The (1 0 0) facet of magnesium cadmium zinc oxide MgCdZnO3 (P21/m) (11.0 Å film) was studied in PBEsol, where its γ_surf equals 1.83 J m⁻². Within PW91, intermetallic MgEu(1 1 0) surface (Pm-3m) (11.3 Å film) is found to have a net magnetization of 3.65 μB per atom. Within SCAN, substitutional Ag on the Pt site (Ag_Pt) in intermetallic PtInAl (I-4m2) (under +3.6% of biaxial strain in the (001) plane, 25% Ag) is found to have a density of electronic states g(E) within roughly 0.4 eV on either side of the Fermi level of 0.350 states/eV per atom. A neutral In vacancy (V_In) in rocksalt InN (32-atom cell, N-rich) was studied in MACE-MPA-0 (machine-learned potential), where its defect formation energy equals 2.53 eV. A sheet of Ga3P3H2 (R3m) (1 layer) was studied in LDA, where its calculated E_gap equals 1.36 eV. A sheet of Nb4Te3SSe4 was studied in LDA (remark: doubtful: the cell and its end members may not have kept one structure), where its mixing energy relative to isostructural NbSSe and NbTeSe sheets equals -8.323 meV atom⁻¹. Substitutional C on the N site (C_N) (next to 6 Sc) in ordered Sc0.8In0.2N (C2/m) (1 in 15) was studied in PBEsol, where its ΔE_sub equals 4.07 eV. Within r²SCAN+rVV10, a neutral Li interstitial (Li_i) in ordered Hf0.5Zr0.5O2 (I41/a) (24-atom cell) is found to have a total magnetic moment per cell of 1 Bohr magnetons and a maximum local spin moment of 0.162 Bohr magnetons. Within r2SCAN, a neutral O interstitial in WC-type NbN (P-6m2) (36-atom cell, Nb-rich) (remark: doubtful: it includes the strain energy of another functional's geometry) is found to have a defect formation energy of 0.02 eV. Within r²SCAN+D4, a sheet of rhombohedral Sb2Te3 (R-3m) (1 layer) is found to have an E_vac − E_CBM of 4.16 eV. A neutral S-on-Se antisite (S_Se) (site 1 of 3) in W2Ta2S5Se3 (Cm) (24-atom cell, from the pure elements) was studied in PBE+D3(BJ), where its defect formation energy equals -0.62 eV. trigonal Bi2Mg3(11-20) surface (4.7 Å film) was studied in PBEsol, where its VBM depth below vacuum equals 4.55 eV. Ag2KAsO4 (I-42m) was studied in PBEsol (remark: doubtful: the gap is so narrow that the bands may be crossed or inverted), where its calculated minimum direct band gap equals 0.904 eV. A neutral C interstitial (C_i) in tantalum carbide TaC (P63mc) (36-atom cell, Ta-rich) was studied in r2SCAN, where its defect formation energy equals 2.08 eV. Within PBE, a sheet of Hf3ZrSe5S3 is found to have a ΔEf of -1.44 eV/atom. Sn3SiC4 (Amm2) was studied in AM05, where its calculated largest Eg near the Fermi energy equals 0.898 eV and its calculated energy of the lowest unoccupied state relative to the highest occupied state equals 0.898 eV. Within r2SCAN, intermetallic RhCo(0 1 0) surface (Amm2) (3.7 Å film) (remark: doubtful) is found to have a D(EF) of 0.994 states/eV per atom. Within LDA, substitutional Ta on the Zr site (Ta_Zr) (site 1 of 2) in ZrSiC2 (P3m1) (1 in 8) (remark: doubtful: it includes the strain energy of another functional's geometry) is found to have a ΔE_sub of 0.19 eV. Within PBEsol, the (1 1 0) facet of chromium silicide CrSi2 (I4/mmm) (8.6 Å film) (remark: doubtful) is found to have an electron work function of 4.36 eV. Experimentally, CrSi2 (C40, P6222) has a work function of 3.9 eV. PtCo2Si6 (Immm) was studied in vdW-DF-cx (remark: doubtful: it includes the strain energy of another functional's geometry), where its ΔEf equals -0.47 eV/atom. Substitutional Sr on the Y site (Sr_Y) (site 3 of 5) in lanthanum yttrium oxide LaY5O9 (Cm) (20% Sr) was studied in PBE, where its total magnetic moment per cell equals 1 Bohr magnetons and its maximum local spin moment equals 0.277 Bohr magnetons. AlAg (P4/mmm) was studied in optB88-vdW, where its density of electronic states g(E) within roughly 0.4 eV on either side of the Fermi level equals 0.359 states/eV per atom and its enthalpy of mixing ΔH_mix with respect to pure Fm-3m silver and Fm-3m aluminum equals 19.80 meV atom⁻¹. ordered PbS0.75Se0.25(11-20) surface (R-3m) (8.6 Å film) was studied in SevenNet-l3i5 (machine-learned potential), where its γ_surf equals 0.22 J m⁻². Within PBE, substitutional Sn on the Ga site (Sn_Ga) in GaInPAs (C222) (under -2.4% of biaxial strain in the (110) plane (on the ordered crystal's own axes), 1 in 8) is found to have a lattice constant a of 5.696 Å, a unit cell dimension b of 6.073 Å, a c-axis lattice parameter of 11.46 Å, a ⟨d⟩ from the doped site to its 4 NNs of 2.622 Å and a lattice volume change on a per-atom basis of 1.745 %. A sheet of MoWSeTe3 (C2/m) (2 layers) was studied in HSE06@PBE, where its E_vac − E_CBM equals 3.30 eV. The (110) surface of KNaAu2 (P4/mmm) (5.3 Å film) was studied in PET-OMAD-S (machine-learned potential), where its γ_surf equals 0.22 J m⁻². Within PBEsol, intermetallic Ti4AgCu (P4/mmm) is found to have an average volume per atom of 15.7 Å^3/atom. A sheet of ordered Sb2Te0.25S2.75 was studied in r2SCAN, where its calculated E_gap equals 1.21 eV. Within PBE, fcc Pd is found to have an average volume per atom of 15.3 Å^3/atom. Measurements on Pd (Fm-3m) find a volume of 14.71 Å³/atom (diffraction). The (10-10) surface of NiAl (R-3m) (7.0 Å film) was studied in PBE, where its density of electronic states g(E) within roughly 0.2 eV on either side of the Fermi level equals 0.526 states/eV per atom. The (1 1 0) facet of coloradoite (HgTe) (4.6 Å film) was studied in PBE, where its E_vac − E_CBM equals 3.65 eV. Measurements on HgTe (F-43m) find an electron affinity of 5.5 eV. A neutral Al vacancy (V_Al) (site 3 of 3) in titanium aluminum oxide TiAl3O6 (R3) (40-atom cell, from the pure elements) was studied in SevenNet-0 (machine-learned potential), where its defect formation energy equals 0.30 eV.